Compound	Symmetry	Case	Method	Remark	Result	lab value
MgHfCuZn	F-43m	(110) surface plane, film thickness 6.7 Å	HSE06	-	density of electronic states g(E) within roughly 0.2 eV on either side of the Fermi level 0.551 states/eV per atom	-
α-diplatinum silicide	-	Pb at the Si position (PbSi), on 1 of 8 sublattice sites	HSEsol	-	density of electronic states g(E) within roughly 0.4 eV on either side of the Fermi level 0.220 states/eV per atom	-
Tl2ZnSiTe4	I-42m	(100) surface plane, film thickness 16.7 Å	PBEsol	-	calculated direct band gap 0.561 eV	-
MgHf4S8	C2/m	P at the S position (PS) (site 2 of 3), on 1 of 16 sublattice sites	HSE06	-	density of electronic states g(E) within roughly 0.4 eV on either side of the Fermi level 0.274 states/eV per atom	-
RbNa2H3	Immm	neutral native H interstitial (H(i)), 30-atom supercell	r2SCAN	-	total spin magnetic moment of the cell 1 μB; maximum site-projected spin moment 0.050 μB	-
Ca3AuIn3Ge2	P-62m	(10-10) surface plane, film thickness 19.0 Å	PET-OMat-S (machine-learned potential)	-	surface formation energy 0.7 J/m2	-
ordered Cd0.8Zn0.2Se0.6S0.4	C2	-	PET-OMat-S (machine-learned potential)	-	modulus of rigidity (Hill average) 18.62 GPa; E_VRH 49.66 GPa; highest Γ-point phonon frequency of the simulation cell 273.5 cm^-1; ΔH_mix relative to Cd4ZnS5 (I-4) and Cd4ZnSe5 (I-4) 3.680 meV atom⁻¹; ν_H 0.333; isotropic aggregate V_P 3.849 km/s	-
TaMo2C	-	(11-20)-oriented film, ~8 Å thick, indexed on the ordered crystal's axes, outermost Mo replaced by V	HSE06	-	calculated band gap E_g 0.0 eV	-
Zr2NiAsP	P63/mmc	-	HSE06	-	density of electronic states g(E) within roughly 0.2 eV on either side of the Fermi level 0.141 states/eV per atom	-
TiNbMo2	Fm-3m	neutral antisite Mo on the Nb sublattice (MoNb), 32-atom supercell	r2SCAN	-	density of electronic states g(E) within roughly 0.4 eV on either side of the Fermi level 1.101 states/eV per atom	-
Zr4RhGe	I422	Y at the Zr position (YZr), on 1 of 16 sublattice sites	r2SCAN+SOC	-	density of electronic states g(E) within roughly 0.4 eV on either side of the Fermi level 0.936 states/eV per atom	-
K2HfH6	P-62m	Na at the K position (NaK), on 1 of 12 sublattice sites	r2SCAN+rVV10	doubtful: it includes the strain energy of another functional's geometry	substitution energy E_sub 0.3 eV	-
Ba2Pd3AuSn4	P-4m2	neutral Sn vacancy (VSn) (site 2 of 3), 30-atom supercell	HISS	-	density of electronic states g(E) within roughly 0.4 eV on either side of the Fermi level 0.447 states/eV per atom	-
Ag2PdSn	P-6m2	(11-20) surface plane, film thickness 4.5 Å	r2SCAN+SOC	doubtful: it includes the strain energy of another functional's geometry	surface formation energy 0.8 J/m2	-
La3In2Ga2	C2/m	(010) surface plane, film thickness 10.4 Å	r2SCAN	-	density of electronic states g(E) within roughly 0.2 eV on either side of the Fermi level 0.849 states/eV per atom	-
AuAg5	P4/mmm	(110) surface plane, film thickness 8.2 Å	r2SCAN+SOC	-	WF 4.3 eV	-
Cs2CaCl2I2	I4/mmm	Se at the I position (SeI), on 1 of 10 sublattice sites	TM	-	total spin magnetic moment of the cell 1 μB; maximum site-projected spin moment 0.505 μB	-
La2Pd4Zn3In	P-4m2	neutral antisite La on the Pd sublattice (LaPd) (site 1 of 3), 30-atom supercell	vdW-DF	-	density of electronic states g(E) within roughly 0.4 eV on either side of the Fermi level 0.651 states/eV per atom	-
Ta4WSe10	-	Nb substituting for Ta (site 4 of 4) in a sheet, 1 in 8	HSE06	-	density of electronic states g(E) within roughly 0.4 eV on either side of the Fermi level 0.278 states/eV per atom	-
TaNbNi	Fddd	(100) surface, 6.3 Å film	HSE06	-	calculated band gap E_g 0.0 eV	-
Ta2MoPd	P4/mmm	(110) surface plane, film thickness 4.6 Å	HSE06	-	calculated band gap E_g 0.0 eV	-
LiNbO3-type LiReO3	-	neutral Re vacancy (VRe), 40-atom supercell	HISS	-	density of electronic states g(E) within roughly 0.4 eV on either side of the Fermi level 0.223 states/eV per atom	-
NiAu2Zn	-	(110) film, about 8 Å thick, with Cu for the outermost Au	HSE06	-	calculated band gap E_g 0.0 eV	-
Ba4As2ClI	P2/m	neutral Cl vacancy, 32-atom cell	r2SCAN	-	average outward movement of the atoms coordinating the defect site 0.048 angstrom; maximum host-atom displacement Δr_max 0.057 angstrom	-
Cu3Au-type MgPt3	-	-	OFR2	-	atomic volume 15 Å3/atom	MgPt3 (P4/mmm): volume 14.00 Å³/atom (diffraction)
nickel germanate (Ni2GeO4)	I4_1/amd	-	r2SCAN	-	maximum site-projected spin moment 1.658 μB	Ni2GeO4 (spinel, Fd-3m): ordered moment 2.2 μB (for Ni, neutron diffraction)
trirutile Cr2WO6	-	(100) surface plane, film thickness 9.1 Å	AM05	not the ground state	electron affinity (EA) 5.2 eV	-
PtAuAg2	C2/m	(010) surface plane, film thickness 4.2 Å	LDA	doubtful	density of electronic states g(E) within roughly 0.2 eV on either side of the Fermi level 0.475 states/eV per atom	-
PtCu	I4_1/amd	neutral Pt vacancy (VPt), 32-atom cell, Pt-rich growth conditions	optB88-vdW	doubtful: it includes the strain energy of another functional's geometry	energy of formation 0.9 eV	-
Ru4PdSi5	P4/mmm	-	LDA	doubtful: it includes the strain energy of another functional's geometry	formation energy per atom -0.6 eV atom⁻¹	-
Ru2PO5	I4_1/amd	-	r2SCAN	-	density 5.686 g cm⁻³; mean NN distance 1.732 angstrom; lattice parameter a 5.385 angstrom; cell parameter along the c axis 12.61 angstrom; average distance between Ru and its 6 nearest neighbours 2.083 angstrom	-
Sc2GeTe4	P-1	(001) surface, 6.4 Å film	PBEsol	-	surface formation energy 0.5 J/m2	-